PBEsol run on MnP-type GeNi finished: lattice constant a = 5.320 Å, unit-cell edge length b = 3.430 Å, unit-cell edge length c = 5.733 Å, density = 8.339 g cm⁻³, average nearest-neighbor distance = 2.321 Å, closest atom–atom distance = 2.321 Å; vs experiment: a = 5.381, b = 3.428, c = 5.811 Å (diffraction, on the paper's own axes)
r2SCAN run on zinc-blende InP (F4̄3m, cubic) finished: lattice constant a = 5.905 Å, density = 4.703 g cm⁻³, average nearest-neighbor distance = 2.557 Å, average distance from In to its 4 nearest neighbors = 2.557 Å; vs experiment: a = 5.869 Å (sphalerite, 291.15 K), density 4787 kg/m³, or 4.787 g/cm³ (cubic -43m)
PBE run on SiC2N4 (Pn-3m) finished: lattice constant a = 6.684 Å
r2SCAN+D3(BJ) run on monoclinic S₃Sb₄Se₃ (Pm, monoclinic), arsenic substitutional on selenium (AsSe) (site 3 of 6), 16.7% As substitution finished: lattice constant a = 11.04 Å, unit-cell edge length b = 3.902 Å, unit-cell edge length c = 12.07 Å, average bond length at the dopant site (3 nearest neighbors) = 2.695 Å, ΔV_atom/V_atom = -0.412 %
rev-vdW-DF2 run on hexagonal SeTeW (P6̄m2, hexagonal), chromium substitutional on tungsten (CrW) (next to 6 Se), 1-in-8 replacement (remark: doubtful) finished: lattice constant a = 3.409 Å, unit-cell edge length c = 13.55 Å, average bond length at the dopant site (6 nearest neighbors) = 2.499 Å, ΔV_atom/V_atom = -0.845 %
PBE+D3(BJ) run on trigonal MoNbSe₈W₂ (P3m1, trigonal) finished: lattice constant a = 3.315 Å, unit-cell edge length c = 25.39 Å
PBEsol run on Cu (Fm-3m) finished: lattice constant a = 3.558 Å; vs experiment: a = 3.615 Å (291 K, X-ray diffraction)
PBEsol run on 3R-CuInO₂, cadmium substitutional on indium (CdIn), 1-in-7 replacement finished: lattice constant a = 3.314 Å, unit-cell edge length c = 17.37 Å, average bond length at the dopant site (6 nearest neighbors) = 2.300 Å, ΔV_atom/V_atom = 0.632 %
PBEsol run on α-CsF₂H (I4/mcm, tetragonal), oxygen substitutional on fluorine (OF), 1-in-16 replacement finished: lattice constant a = 6.126 Å, unit-cell edge length c = 7.663 Å, average nearest-neighbor distance at the doped site = 1.090 Å, ΔV_atom/V_atom = 0.376 %
r2SCAN run on tetragonal AlPt₃ (P4/mbm, tetragonal), zinc substitutional on platinum (ZnPt) (site 1 of 3), 4.17% Zn substitution finished: lattice constant a = 5.454 Å, unit-cell edge length c = 7.919 Å, ΔV_atom/V_atom = -0.296 %
PBE run on TiCo2Be (Fm-3m), W substituting for Ti, 25% W finished: lattice constant a = 5.605 Å, average bond length at the dopant site (8 nearest neighbors) = 2.429 Å, ΔV_atom/V_atom = 1.235 %
PBE run on rhombohedral Au₂BiInSb₂ (R3m, rhombohedral) finished: lattice constant a = 4.640 Å, unit-cell edge length c = 26.33 Å
r2SCAN run on Pb3Ge8C (Pm), P substituting for Ge (site 7 of 8), 12.5% P finished: lattice constant a = 9.022 Å, unit-cell edge length b = 3.799 Å, unit-cell edge length c = 9.132 Å, average bond length at the dopant site (4 nearest neighbors) = 2.405 Å, ΔV_atom/V_atom = -2.607 %
PBE+D3(BJ) run on trigonal Ga₃InSe₃Te (P3m1, trigonal), bromine substitutional on selenium (BrSe) (site 3 of 3), 1-in-12 replacement finished: lattice constant a = 3.950 Å, unit-cell edge length c = 16.15 Å, average bond length at the dopant site (3 nearest neighbors) = 2.740 Å, ΔV_atom/V_atom = 1.177 %
r2SCAN run on trigonal C₆Nb₃Si₂Zr (P3m1, trigonal) finished: lattice constant a = 3.310 Å, unit-cell edge length c = 16.79 Å
r2SCAN run on rhombohedral AlGaIn₃Sb₅ (R3m, rhombohedral) finished: lattice constant a = 4.524 Å, unit-cell edge length c = 55.45 Å, density = 5.322 g cm⁻³, average nearest-neighbor distance = 2.741 Å, closest atom–atom distance = 2.656 Å
PBE run on rhombohedral Al₂GaInO₆ (R3, rhombohedral), cadmium substitutional on indium (CdIn), 1-in-4 replacement finished: lattice constant a = 5.074 Å, unit-cell edge length c = 13.51 Å, average bond length at the dopant site (6 nearest neighbors) = 2.282 Å, ΔV_atom/V_atom = 0.355 %
PBEsol run on Ge (Ia-3) finished: lattice constant a = 6.948 Å; vs experiment: a = 6.932 Å
r2SCAN run on monoclinic CN₄Nb₂Ti₃ (Cm, monoclinic), tantalum substitutional on niobium (TaNb) (next to 2 C and 4 N), 1-in-6 replacement finished: lattice constant a = 10.15 Å, unit-cell edge length b = 3.059 Å, unit-cell edge length c = 7.513 Å, average bond length at the dopant site (6 nearest neighbors) = 2.175 Å, ΔV_atom/V_atom = -0.101 %
PBE run on trigonal SSeZn₂ (P3m1, trigonal) finished: lattice constant a = 3.952 Å, unit-cell edge length c = 19.40 Å
LDA run on Co3Pd (Pmm2) finished: lattice constant a = 2.541 Å, unit-cell edge length b = 4.031 Å, unit-cell edge length c = 4.381 Å
PBE+D3(BJ) run on monoclinic S₅SeSn₃ (Cm, monoclinic), arsenic substitutional on sulfur (AsS) (site 5 of 5), 6.67% As substitution finished: lattice constant a = 13.01 Å, unit-cell edge length b = 3.732 Å, unit-cell edge length c = 8.532 Å, average bond length at the dopant site (3 nearest neighbors) = 2.697 Å, ΔV_atom/V_atom = -2.043 %
PBEsol run on rhombohedral MgTe₂Zn (R3m, rhombohedral), aluminum substitutional on zinc (AlZn), 1-in-7 replacement finished: lattice constant a = 4.453 Å, unit-cell edge length c = 21.71 Å, average bond length at the dopant site (4 nearest neighbors) = 2.743 Å, ΔV_atom/V_atom = 1.468 %
PBEsol run on tetragonal Bi₂In₅P₃ (I4̄m2, tetragonal) finished: lattice constant a = 4.377 Å, unit-cell edge length c = 31.22 Å, density = 6.024 g cm⁻³, average nearest-neighbor distance = 2.644 Å, closest atom–atom distance = 2.591 Å